Crystal; Space group; System; Theory; Result; experimental value
Sr(ClO2)2; Cm; -; DFT-r2SCAN; volume 16.3 Å³ per atom; Sr(ClO2)2 (Ccce): volume 16.28 Å³/atom (293 K, diffraction)
La2C3 (lanthanum sesquicarbide); C2/m, no. 12; -; r2SCAN+rVV10; formation energy -0.31 eV per atom; -
ordered PtSe0.25S0.75; P-4m2, no. 115; -; DFT-r2SCAN; "density 10.23 g/cm³; energy above competing phases 10 meV/atom"; -
WB2Se3S; P3m1, no. 156; -; r2SCAN+rVV10; magnetic moment 0.00 μB per atom; -
LiScB2C2; P-3m1; -; DFT-r2SCAN; "density 3.23 g/cm³; energy above competing phases 65 meV/atom; cohesive energy 6.05 eV/atom; states at Fermi level 0.17 per eV per atom"; -
AuI (gold(I) iodide); P42/ncm, no. 138; -; r2SCAN+rVV10; "density-of-states mass of the electrons 1.31 mₑ; electron mass in the lightest direction 0.39 mₑ; electron mass in the heaviest direction 0.55 mₑ; electrons' distance to the next band at their edge 0.10 eV; density-of-states mass of the holes 1.17 mₑ; hole mass in the lightest direction 0.42 mₑ"; -
UTc3C; Pm-3m; (110) surface; DFT-PBEsol; work function 4.06 eV; -
MgLiF3; R3c, no. 161; -; DFT-r2SCAN; "highest zone-centre line's slope with pressure 9.91 cm⁻¹ per GPa; highest zone-centre line's Grüneisen parameter 1.70; slope with pressure of the highest Raman-active line 9.91 cm⁻¹ per GPa; least Grüneisen parameter of a zone-centre line above 50 cm⁻¹ 0.42; bulk modulus under hydrostatic pressure 83 GPa; highest vibration at Γ, without the longitudinal shift 483 cm⁻¹"; -
spinel In5CuS8; -; -; r2SCAN+rVV10; magnetic moment 0.00 μB per atom; -
Ba2ThMn2As4; C2/m; -; DFT-r2SCAN; "hole mass in the heaviest direction 2.18 mₑ; holes' distance to the next band at their edge 0.64 eV; electrons' least distance to the next band, among the states near their edge 0.75 eV; holes' least distance to the next band, among the states near their edge 0.06 eV"; -
Bi2WO6 (bismuth tungstate); Fmm2, no. 42; -; r2SCAN+U; "density 9.22 g/cm³; energy above competing phases 11 meV/atom"; Bi2WO6 (Pca21): density 9.5 g/cm³
Be2RbF5; C2, no. 5; -; DFT-r2SCAN; "electronic permittivity 1.78; lowest optical vibration at Γ 51 cm⁻¹; highest vibration at Γ, with the longitudinal shift 1043 cm⁻¹"; -
TaAuCu2Se4; P-42m, no. 111; -; DFT-r2SCAN; volume 24.4 Å³ per atom; -
Ru4TcNb4Y; R-3m, no. 166; -; DFT-r2SCAN; formation energy -0.30 eV per atom; -
Ca2Ti3O8; Cmm2; -; r2SCAN, of the electrons alone, at long wavelengths; "refractive index 2.009; birefringence 0.157"; -
YCsTe2; P3m1, no. 156; -; r2SCAN+rVV10; formation energy -1.67 eV per atom; -